* ordered Hf₀.₅Ti₀.₅SiO₄ [Pm, monoclinic], biaxially strained by -1% in the (001) plane: PET-MAD-S 1.6 (machine-learned potential) cell volume per atom 9.5 Å3/atom
* copper [I4/mmm, tetragonal]: GFN1-xTB (tight binding) cell volume per atom 14.1 Å3/atom [experiment: Cu (Fm-3m): volume = 11.81 Å³/atom (diffraction)]
* aluminum arsenate [I4̄, tetragonal], biaxially strained by -0.8% in the (001) plane: DFT-PBE cell volume per atom 16.4 Å3/atom [experiment: unstrained AlAsO4 (P3121): volume = 13.63 Å³/atom (293 K, diffraction)]
* Zn2Sc3AlO8 [R-3m], +2% biaxial strain in the (0001) plane: PET-MAD-S 1.6 (machine-learned potential) cell volume per atom 11.5 Å3/atom
* ordered Sn₀.₂₅Ge₀.₇₅ [P6₃mc, hexagonal], uniaxial [0001] strain of +1.5%: DFT (LDA) cell volume per atom 25.6 Å3/atom
* BaTi₂SnO₆ [Fm3̄m, cubic]: DFT-PBEsol cell volume per atom 12.3 Å3/atom
* SbAlP₂ [R3m, rhombohedral]: PBE+D3 cell volume per atom 25.5 Å3/atom
* Gd2IrZn3 [P63/mmc]: PBE+U cell volume per atom 19.0 Å3/atom
* ordered Zn₀.₅Hg₀.₅S₀.₅Te₀.₂₅Se₀.₂₅ [Pm, monoclinic]: Stillinger-Weber (force field) cell volume per atom 25.3 Å3/atom
* W₃Mo₂CrN₆ [C2/m, monoclinic], biaxially strained by -1.2% in the (001) plane: DFT-PBE cell volume per atom 9.8 Å3/atom
* ordered Hf₀.₅Zr₀.₅ [P6̄m2, hexagonal]: DFT-r2SCAN cell volume per atom 22.9 Å3/atom
* WSTe [P3̄m1, trigonal], biaxially strained by -1.5% in the (0001) plane: PBE+D3(BJ) cell volume per atom 20.2 Å3/atom
* RuNi [P4/mmm, tetragonal]: DFT-r2SCAN cell volume per atom 12.1 Å3/atom
* SnSi5Ge6 [Pmm2]: PET-OMAD-S (machine-learned potential) cell volume per atom 22.3 Å3/atom
* ordered In₀.₅Ga₀.₅P₀.₅As₀.₅ [R3m, rhombohedral], biaxially strained by +1% in the (0001) plane: DFT-PBE cell volume per atom 25.5 Å3/atom
* orthorhombic nickel germanide [Pnma, orthorhombic], uniaxial [100] strain of -1.6%: DFT-PBE cell volume per atom 13.7 Å3/atom [experiment: unstrained NiGe (Pnma): volume = 13.40 Å³/atom (diffraction)]